According to rev-vdW-DF2, AlB2-type zirconium diboride has a cell volume per atom of 10 A^3/atom. When it is measured, the volume is 10.18 Å³/atom (diffraction).
According to PBEsol, La2CH2 (space group I-4m2) has a cell volume per atom of 25 A^3/atom.
At the PET-MAD-S 1.6 (machine-learned potential) level, BaPb3 (space group R-3m) (-2% uniaxial strain along [0001]) shows a cell volume per atom of 34 A^3/atom.
At the rev-vdW-DF2 level, SnMgO2 (space group P4mm) shows a cell volume per atom of 18 A^3/atom.
At the PET-OMAD-S (machine-learned potential) level, Sn2SbAuTe5 (space group P3m1) shows a cell volume per atom of 29 A^3/atom.
According to PBEsol, AlTi4N3 MAX phase ((0001) biaxial strain, ε = -2%) has a cell volume per atom of 11 A^3/atom. Experimentally, unstrained AlTi4N3 (P63/mmc) has a volume of 11.33 Å³/atom (diffraction).
At the PBEsol level, B2 RuZr (space group Pm-3m) ((001) biaxial strain, ε = -2.4%) shows a cell volume per atom of 16 A^3/atom. Experimentally, unstrained RuZr (Pm-3m) has a volume of 17.21 Å³/atom (diffraction).
At the PBEsol level, ordered Mg0.5Zn0.5Al2O4 (space group F-43m) shows a cell volume per atom of 9 A^3/atom.
According to MACE-MPA-0 (machine-learned potential), HfO2 (space group P42/nmc) (-0.8% uniaxial strain along [100]) has a cell volume per atom of 11 A^3/atom. Experimentally, unstrained HfO2 (P21/c) has a volume of 11.53 Å³/atom (diffraction).
At the bond-order (force field) level, ordered CdTe0.5Se0.5 (space group Cm) ([010] axis strained uniaxially by -3%) shows a cell volume per atom of 30 A^3/atom.
According to PBE, cubic perovskite strontium ferrate(IV) (FM state) has a cell volume per atom of 11 A^3/atom.
At the PET-OMAD-S (machine-learned potential) level, Pb4AuRh (space group I422) ([110] axis strained uniaxially by +0.8%) shows a cell volume per atom of 23 A^3/atom.